First-principles data

With DFT (PBE), we obtain for laurite (ruthenium disulphide) (cell parameters taken from CuS2) a calculated lowest direct bandgap of 0.770 eV. Experimentally, unstrained RuS2 (Pa-3) has a smallest direct gap of 1.85 eV.
With DFT (PBEsol), we obtain for α-cristobalite SiO2 (P41212) (at 1.5 GPa) an elastic stiffness c33 of 45.73 GPa, an elastic stiffness c44 of 68.03 GPa, an isotropic Poisson ratio (VRH) of -0.124, an aggregate compressional wave velocity V_P of 5.288 km/s, a transverse acoustic velocity v_T in polycrystalline form of 3.940 km/s and a θ_D from elastic constants of 530.0 K. As measured, SiO2 (P41212) at ambient pressure has a C33 of 42.4 GPa (single crystal, Brillouin scattering). As measured, SiO2 (P43212) at ambient pressure has a C44 of 67.2 GPa (Brillouin scattering). As measured, SiO2 (alpha cristobalite, P41212) at ambient pressure has a Poisson's ratio of -0.169. As measured, SiO2 (amorphous) at ambient pressure has a transverse speed of sound of 3.76 km/s. As measured, SiO2 (amorphous, fused quartz) at ambient pressure has a longitudinal speed of sound of 5968 m/s. As measured, SiO2 (cristobalite, P41212) at ambient pressure has a Debye temperature of 475 K (low-temperature limit).
Calculations on L10 CuAu with PET-MAD-S 1.6 (machine-learned potential) yield an atomic volume of 14.6 Å3/atom. In the lab, it shows a volume of 14.39 Å³/atom (diffraction).
With DFT (r2SCAN), we obtain for 211 MAX phase AlNb2C ((10-10) in-plane biaxial strain of -3%) a near-Fermi-level density of states (DOS, window half-width ≈ 0.2 eV) of 0.356 states/eV per atom, a strain energy per atom of 31.56 meV per atom and an average in-plane stress (tensile positive) of -11.97 GPa.
Calculations on calcium cyanamide (CaCN2) (R-3m, No. 166) with DFT (PBEsol) (remark: without LO-TO splitting) yield a highest optical phonon frequency at Γ of 2055 cm-1. Experiment gives it a highest zone-centre phonon of 2031 cm⁻¹ (powder, IR absorption).
With DFT (PBEsol), we obtain for AlGaScN3 (P3m1, No. 156) an elastic stiffness c13 of 93.92 GPa, an elastic stiffness c33 of 505.0 GPa, an elastic stiffness c44 of 118.3 GPa, an isotropic Poisson ratio (VRH) of 0.244, an aggregate compressional wave velocity V_P of 8.946 km/s and a transverse acoustic velocity v_T in polycrystalline form of 5.202 km/s.
With DFT (PBEsol), we obtain for Al2InAs2Sb (I-4m2, No. 119) a lowest ω_opt(Γ) (< 0 if imaginary) of 57.62 cm-1, a mean phonon thermal conductivity κ_ph at a temperature of 300 K of 19.81 W/(m K), a phonon thermal conductivity perpendicular to the c-axis at 300 K of 22.55 W/(m K) and an isotropic average of the lattice thermal conductivity tensor at 300 K in the absence of isotopic disorder of 19.96 W/(m K).
With Stillinger-Weber (force field), we obtain for wurtzite zinc(II) sulfide (P63mc, No. 186) (+2.25% biaxial (0001) strain at constant perpendicular cell length) a lowest ω_opt(Γ) (< 0 if imaginary) of 78.23 cm-1.